Simulation summary

PbHg2Zn2S5 (Imm2), in the CdHg2Zn2S5 lattice; revTPSS; hole conductivity effective mass (directional harmonic mean) 4.826 m_e
YLuSi2O7 (C2), ε = +1.6% along [001], all other strain components zero; PET-MAD-S 1.6 (machine-learned potential); E_strain 1.993 meV atom⁻¹; uniaxial stress σ (positive in tension) 3.103 GPa
PbSbAsO6 (P312), (0001) plane strained biaxially by -2.4%; DFT-PBEsol; average volume per atom 13 Å³ per atom
W2Mo2Te5SSe2 (Cm), -2.4% biaxial strain in the (100) plane; r²SCAN+rVV10; direction-averaged in-plane stress σ_ip (positive for tension) -4.801 GPa
Ta2Nb2Mo2C3 (C2/m), (001) plane strained biaxially by -3%; DFT-PBEsol; average volume per atom 13 Å³ per atom
wurtzite indium phosphide, +2.25% shear deformation between [11-20] and [1-100]; PBE+D3(BJ)+SOC; calculated smallest valence-to-conduction band gap at the same k-point 0.431 eV; vs experiment: InP (P63mc): band gap = 1.42 eV (nanostructure, 300 K, photoluminescence)
Ba3Si2 (P43212); DFT-PBEsol; C13 24.18 GPa; C33 63.05 GPa; C44 23.26 GPa; Poisson's ratio ν_H in the Hill approximation 0.276; polycrystalline P-wave velocity 3.455 km s⁻¹; transverse sound velocity v_t of the polycrystalline aggregate 1.921 km s⁻¹
nevskite (bismuth monoselenide), (0001) plane strained biaxially by -1.6%; PBE+D3(BJ); lattice parameter along the a axis 4.153 Å; lattice parameter c 23.00 Å; theoretical density 8.353 g/cc; average nearest-neighbor distance 2.920 Å; shortest center-to-vertex distance in the Bi coordination polyhedron 2.856 Å; largest Bi–ligand distance in the first coordination shell 3.406 Å; vs experiment: unstrained BiSe (P-3m1): a = 5.99 Å (298 K); unstrained BiSe (hexagonal, P-3m1): density = 8.4 g/cm³
Hg3Zn2CdS3Se3 (P31m); RPBE; calculated bandgap energy 0.3 eV
PbSn2C3 (P3m1), -3% uniaxial strain along [0001]; DFT-PBEsol; average strain perpendicular to the loading direction 0.558 %
smithsonite (zinc carbonate); MACE-MPA-0 (machine-learned potential); average volume per atom 10 Å³ per atom; vs experiment: volume = 9.39 Å³/atom (diffraction)
HfV2N3 (I4/mmm); MACE-MPA-0 (machine-learned potential); formation enthalpy -1.3 eV/atom
Cd3SeTe2 (P-3m1), P = 3 GPa; WC (remark: doubtful); electronic DOS in a window of about ±0.2 eV centered on the Fermi energy 0.332 states/eV per atom
K2InCoF6 (Fm-3m); PET-OMat-S (machine-learned potential); G_Hill 22.24 GPa; E_Hill 58.99 GPa; C11 107.3 GPa; C12 31.17 GPa; C44 15.27 GPa; Poisson's ratio ν_H in the Hill approximation 0.326
H2ZrTeO6 (R-3); DFT-PBE (remark: doubtful); hole conductivity effective mass (directional harmonic mean) 1.123 m_e
Cr3SiP (P-42_1m); r²SCAN+rVV10 (remark: doubtful); electronic DOS in a window of about ±0.2 eV centered on the Fermi energy 0.439 states/eV per atom; degree of spin polarisation around E_F 52.50 %; maximum spin magnetic moment on a single atom 2.506 μ_B
YPt2InP (P4/nmm), P = 10 GPa; DFT-PBEsol; electronic DOS in a window of about ±0.2 eV centered on the Fermi energy 0.556 states/eV per atom
gallium phosphide (R-3m); PBE+D3; G_Hill 50.10 GPa; E_Hill 123.4 GPa; total energy per atom referenced to the zinc-blende (B3) structure 116.0 meV atom⁻¹; Poisson's ratio ν_H in the Hill approximation 0.232; hardness (Vickers, empirical estimate) 7.566 GPa; vs experiment: GaP (F-43m): shear modulus = 55.3 GPa (isotropic average of measured elastic constants), Young's modulus = 142 GPa, Poisson's ratio = 0.31 (single crystal), Knoop hardness = 8.34 GPa
TaAl2 (Cmmm); DFT (r2SCAN); theoretical density 8.174 g/cc; average nearest-neighbor distance 2.719 Å; lattice parameter along the a axis 3.912 Å; cell length b 12.30 Å; lattice parameter c 3.968 Å; average distance from the Ta site to its 10 nearest neighbors 2.791 Å
SnReO5 (Amm2); SCAN (remark: doubtful); electronic DOS in a window of about ±0.4 eV centered on the Fermi energy 0.348 states/eV per atom
PbZn5Se6 (P3m1); DFT-PBE; theoretical density 5.404 g/cc; average nearest-neighbor distance 2.522 Å; lattice parameter along the a axis 4.090 Å; lattice parameter c 21.38 Å; average distance from the Zn site to its 4 nearest neighbors 2.498 Å
Na2Li2OSe (R3m); MACE-MPA-0 (machine-learned potential) (remark: without LO-TO splitting); highest optical phonon frequency at Γ 410 1/cm
Cd10SSe8Te (Cm); DFT-PBEsol; average distance from the Cd site to its 4 nearest neighbors 2.645 Å
GeSSe (P3m1); DFT-PBEsol (remark: doubtful: it includes the strain energy of another functional's geometry); formation enthalpy -0.2 eV/atom
BST50 (P4/mmm), +1% strain applied along the [001] axis; DFT (LDA); average electron effective mass 0.55 m_e
PtSeTe (P3m1); DFT (LDA); formation enthalpy -0.3 eV/atom
InAl2Sb3 (P3m1), +1% strain applied along the [1-100] axis; GW (G0W0 from PBE); calculated bandgap energy 0.9 eV
15R-zinc sulfide; DFT-PBE; softest optical mode frequency at q = 0 (negative if unstable) 42.62 1/cm; ε_∞ (isotropic average) 5.893; mean long-wavelength refractive index 2.428; birefringence Δn (n_e − n_o) 0.008; vs experiment: ZnS (phase not stated): refractive index = 2.356 (Ag-activated); ZnS (wurtzite, P63mc): size of the birefringence = 0.004 (single crystal, at 1400 nm); ZnS (zincblende, F-43m): electronic permittivity = 5.07
CuGaAl (F-43m); SevenNet-l3i5 (machine-learned potential); average volume per atom 16 Å³ per atom
YScInN3 (C2/m), P = 8 GPa; WC; hole conductivity effective mass (directional harmonic mean) 0.570 m_e
In5Sn (R32), (0001) plane strained biaxially by -1%; PBE+SOC (remark: doubtful: the k-mesh, or the interpolation on it, may be too coarse); electronic DOS in a window of about ±0.2 eV centered on the Fermi energy 0.531 states/eV per atom
Sc2MnAlO6 (P4/mmm), P = 8 GPa; DFT-PBE; magnetic moment per atom 0.2 μB per atom